Calculated properties

ilmenite CoTiO₃ | optB88-vdW (remark: in its own antiferromagnetic order) | magnetic moment per atom 0.0 μB/atom
Ba2HgS5 (space group Pnma) | DFT-PBEsol | enthalpy of formation -1.2 eV per atom
antifluorite K₂S | r2SCAN0 | calculated electronic band gap 4.2 eV
rhombohedral Sb2Te3 (space group R-3m) | PBE0 | lattice parameter along the a axis 4.268 Å | length of lattice vector c 32.464 Å; vs measured: a = 4.25 Å
Yb (space group Fm-3m) | DFT-HSE06 | θD 93.4 K; vs measured: Yb (phase not stated): Debye temperature 118 K (low-temperature limit)
α-MnS (space group Fm-3m) | AM05 (remark: in its own antiferromagnetic order) | magnetic moment per atom 0.0 μB/atom
SrFe2As2 (space group I4/mmm) | RPBE | lattice parameter along the a axis 4.006 Å | length of lattice vector c 12.413 Å; vs measured: a = 3.929, c = 12.317 Å (ThCr2Si2 type, single crystal, 250 K, single-crystal x-ray diffraction)
tetragonal Ru₂Ge₃ | DFT-PBEsol | lattice parameter along the a axis 5.712 Å | length of lattice vector c 9.230 Å; vs measured: a = 5.709 Å (tetragonal Ru2Si3 type, x-ray diffraction)
Ba(IO₃)₂·H₂O (space group C2/c) | r2SCAN0 | cell volume per atom 15 Å^3/atom; vs measured: volume 14.91 Å³/atom (diffraction)
CsSbSe₂ (space group P2₁/c) | revPBE+D3 | enthalpy of formation -0.7 eV per atom
lacunar spinel GaMo₄S₈ (space group F4̄3m) | DFT-PBEsol | cell volume per atom 17 Å^3/atom; vs measured: volume 17.77 Å³/atom (diffraction)
Pb₂(VO)₃(SeO₃)₅ (space group Pnma) | revPBE+D3 (remark: D3 may have made this false; in its own antiferromagnetic order) | magnetic moment per atom 0.0 μB/atom
TlCl (space group Pm-3m) | B3LYP | enthalpy of formation -1.1 eV per atom; vs measured: formation enthalpy -48.62 kcal/mol
LaV₂Al₂₀ (space group Fd3̄m) | DFT-r2SCAN | energy of cohesion 3.92 eV per atom
double perovskite Ba₂MgWO₆ (space group Fm3̄m) | r2SCAN0 | calculated Eg (direct) 5.55 eV
empressite (AgTe) | DFT-PBE | lattice parameter along the a axis 20.117 Å | length of lattice vector c 4.837 Å; vs measured: a = 20.1, b = 8.882, c = 4.614 Å (diffraction, on the paper's own axes)
strontiofluorite (SrF₂) | PBE0 | calculated Eg (direct) 9.84 eV
α-Ti₃AlC₂ | BEEF-vdW (remark: without LO-TO splitting) | ω_max(Γ) 654 cm-1; vs measured: highest zone-centre phonon 658 cm⁻¹ (Raman scattering)
LuNiC₂ (space group Amm2) | revPBE+D3 | lattice parameter along the a axis 3.394 Å | unit-cell edge length b 4.464 Å | length of lattice vector c 5.920 Å; vs measured: a = 3.447, b = 4.473, c = 5.979 Å (orthorhombic CeNiC2-type, Amm2 setting, powder XRD, on the paper's own axes)
B2 CsAu | SCAN | enthalpy of formation -0.4 eV per atom
orpiment (As2S3) (space group P21/c) | PBE0 | θD 131 K; vs measured: As2S3 (amorphous): Debye temperature 450 K (calorimetric, glass, from Cp-T curves up to Tg, ±50 K, heat capacity curves)
Cr₂GeC MAX phase | BEEF-vdW | enthalpy of formation 0.0 eV per atom
Ti2GaN (space group P63/mmc) | PBE+D3 | cell volume per atom 13 Å^3/atom
face-centered cubic Ag | rVV10 | cell volume per atom 18 Å^3/atom; vs measured: volume 16.87 Å³/atom (diffraction)